DFT results

## Cd5Se4Te [Cm], Bi substituting for Cd (next to 4 Se), 1 in 15
PBEsol results
a-axis length: 7.618 Å
length of lattice vector b: 21.85 Å
lattice parameter c: 4.401 Å
doped-site bond distance d$_{avg}$, averaged over the 4 nearest neighbours: 2.893 Å
relative change in volume per atom: 1.729 %

## P$_{2}$Sr$_{2}$Zn [No. 15], S dopant on a P site, 1 in every 12 substituted
PBE results
a-axis length: 8.990 Å
length of lattice vector b: 12.55 Å
lattice parameter c: 6.269 Å
doped-site bond distance d$_{avg}$, averaged over the 2 nearest neighbours: 2.743 Å
relative change in volume per atom: -0.069 %

## Ni2CuSn [Amm2]
PBE results
a-axis length: 4.297 Å
length of lattice vector b: 5.359 Å
lattice parameter c: 9.353 Å

## ordered Na$_{0.5}$Li$_{0.5}$Ta$_{0.5}$Nb$_{0.5}$O$_{3}$ [No. 146]
PBEsol results
a-axis length: 5.281 Å
lattice parameter c: 14.84 Å

## ordered Ta$_{0.5}$Nb$_{0.5}$P [No. 44]
PBE results
a-axis length: 3.324 Å
length of lattice vector b: 6.679 Å
lattice parameter c: 5.759 Å

## MgCdS2, (11-20) film, about 8 Å thick ({110} on the underlying cubic axes)
PBEsol results
a-axis length: 7.012 Å
length of lattice vector b: 7.041 Å
average nearest-neighbor distance: 2.417 Å
z$_{max}$ − z$_{min}$ of the atomic positions: 6.578 Å

## BiSb5S4Te5 [P1]
r²SCAN+D3(BJ) results
a-axis length: 4.118 Å
length of lattice vector b: 10.12 Å
lattice parameter c: 11.35 Å

## orthorhombic Br$_{2}$Ca
PBEsol results
a-axis length: 6.506 Å
length of lattice vector b: 6.851 Å
lattice parameter c: 4.301 Å
experimental value: a = 6.584, b = 6.871, c = 4.342 Å (diffraction, on the paper's own axes)

## YScInN3 [I4mm]
r2SCAN results
a-axis length: 3.328 Å
lattice parameter c: 14.06 Å

## SnS2, sheet
PBEsol results
a-axis length: 3.644 Å
z$_{max}$ − z$_{min}$ of the atomic positions: 2.950 Å

## perovskite F$_{3}$MnRb [No. 221], Fe dopant on a Mn site, 1 in every 8 substituted
PBEsol results
a-axis length: 4.214 Å
doped-site bond distance d$_{avg}$, averaged over the 6 nearest neighbours: 2.085 Å
relative change in volume per atom: -0.696 %

## B1 BaTe
PBEsol results
a-axis length: 6.948 Å
volumetric mass density: 5.247 g/cm3
average nearest-neighbor distance: 3.474 Å
minimum distance between any two atoms: 3.474 Å
experimental value: a = 6.99 Å (rock-salt, 298 K), density = 5.13 g/cm³ (298 K)